Calculated properties

compound & symmetry & case & method & remark & result & experiment \\
\hline
Mo2RhAg & Pmmm & - & r²SCAN & - & computed bandgap 0.0 eV & - \\
BiSAt & P21/m & - & LDA & - & atomic volume 34 Å³ per atom & - \\
NaBa2TlI6 & R3 & - & PBEsol & - & enthalpy of formation -1.6 eV per atom & - \\
K4NiP2S8 & P-1 & - & HSE06 & without LO-TO splitting & ω_max(Γ) 605 cm⁻¹ & - \\
ordered Ga0.5Al0.5P & R-3m & +3% biaxial strain in the (0001) plane & SOGGA & - & atomic volume 21 Å³ per atom & - \\
CaMg2VO4 & Cmmm & - & PBEsol & not the ground state & enthalpy of formation -2.5 eV per atom & - \\
Nb2WAlC2 & P63mc & - & PBEsol & - & second-order elastic constant C33 383.8 GPa; second-order elastic constant C44 163.6 GPa; Poisson's ratio (Voigt–Reuss–Hill average) 0.242; v_L (polycrystal) 6.864 km/s; transverse elastic wave velocity in the polycrystal 4.004 km/s; elastic Debye temperature θ_D 565.0 K & - \\
Ag2CdSiSe3Te & Cm & - & r²SCAN & - & atomic volume 27 Å³ per atom & - \\
BaMgO2 & P4/mmm & - & r2SCAN+D4 & - & atomic volume 17 Å³ per atom & - \\
2H-YCuO2 & - & +0.5% biaxial strain in the (0001) plane & r2SCAN+rVV10 & - & E_strain 0.473 meV/atom; avg. in-plane stress (+ = tension) 0.994 GPa & - \\
GaAlPN & P3m1 & - & r²SCAN & - & atomic volume 15 Å³ per atom & - \\
LiCdGaTe3 & Cm & - & PBEsol & without LO-TO splitting & ω_max(Γ) 363 cm⁻¹ & - \\
CuAu-type NiPt & - & - & AM05 & without LO-TO splitting & ω_max(Γ) 264 cm⁻¹ & - \\
BaCaSn3O8 & Cm & - & PBEsol & - & transverse elastic wave velocity in the polycrystal 2.666 km/s; elastic Debye temperature θ_D 361.3 K & - \\
Al2BP3 & P3m1 & +1% uniaxial strain along [0001] & r²SCAN & - & mean strain normal to the load axis -0.221 % & - \\
CaZn2P2 & P-3m1 & +1.5% biaxial strain in the (0001) plane & PBEsol & - & length of lattice vector a 4.046 Å; unit cell dimension c 6.676 Å; ρ 4.084 g/cm^3; avg. NN distance r_NN 2.532 Å; shortest Zn–X distance (X in the first shell) 2.437 Å; longest Zn–neighbour distance in the first coordination sphere 2.493 Å & unstrained CaZn2P2 (trigonal P-3m1 Zintl phase): a = 4.038, c = 6.836 Å (powder X-ray diffraction refinement) \\
YAgTeSe & Cmm2 & - & MACE-MPA-0 (machine-learned potential) & - & Hill shear modulus 21.37 GPa; Hill-averaged Young's modulus 54.74 GPa; maximum zone-centre vibrational frequency of the computational cell 159.6 cm⁻¹; Poisson's ratio (Voigt–Reuss–Hill average) 0.281; v_L (polycrystal) 3.388 km/s; transverse elastic wave velocity in the polycrystal 1.871 km/s & - \\
CaZn5Te6 & P-31m & - & PBEsol & - & atomic volume 24 Å³ per atom & - \\
Cs3Br2I & P-3m1 & on the lattice of Cs3Cl2I & HSE06 & - & avg. NN distance r_NN 3.618 Å; mean distance between the bromine site and the 6 closest atoms 3.589 Å & - \\
Sr2CaPbTe4 & P2/m & +1.5% uniaxial strain along [001] & PBEsol & without LO-TO splitting & ω_max(Γ) 175 cm⁻¹ & - \\
K2CdPbO4 & P2/m & - & LDA & - & atomic volume 15 Å³ per atom & - \\
MgCd2WN4 & I-42m & - & PET-MAD-S 1.6 (machine-learned potential) & - & Hill shear modulus 47.59 GPa; Hill-averaged Young's modulus 126.1 GPa; second-order elastic constant C11 159.8 GPa; second-order elastic constant C12 94.85 GPa; second-order elastic constant C13 100.7 GPa; second-order elastic constant C33 171.8 GPa & - \\
Fe2Co3Pt & P4mm & - & GAM & - & mean density of states in a window of roughly ±0.2 eV centred on E_F 0.902 states/eV per atom; spin polarization near E_F -70.61 %; max. atomic spin moment m_s 3.053 μ_B & - \\
Ca2HfZrGe2O10 & P-1 & - & r²SCAN & doubtful: two programs disagree under PBEsol & direction-averaged hole mass m_h (harmonic mean) 1.067 m_0 & - \\
LiLuNiSn & F-43m & +2% biaxial strain in the (001) plane & SevenNet-l3i5 (machine-learned potential) & - & min. optical phonon freq. at Γ (imag. as negative) 108.7 cm⁻¹ & - \\
SrCaIr4Ge4 & Cmmm & - & optB88-vdW & - & atomic volume 19 Å³ per atom & - \\
TiSiC2 & P-4m2 & at 1.5 GPa & LDA & - & computed E_g^dir 0.298 eV & - \\
VHfMoC3 & P-3m1 & - & HISS+SOC & - & mean density of states in a window of roughly ±0.4 eV centred on E_F 0.310 states/eV per atom & - \\
AuRhO2 & P63/mmc & - & PBEsol & doubtful & mean high-frequency relative permittivity 15.71; polarization-averaged long-wavelength refractive index 3.963 & - \\
In3PBi2 & P3m1 & - & PBEsol & - & min. optical phonon freq. at Γ (imag. as negative) 20.75 cm⁻¹ & - \\
Ge4SSeTe2 & R3m & at 4.5 GPa & PET-MAD-S 1.6 (machine-learned potential) & without LO-TO splitting & ω_max(Γ) 244 cm⁻¹ & - \\
Sc2TeSe3 & P1 & - & LDA & - & computed bandgap 0.0 eV & - \\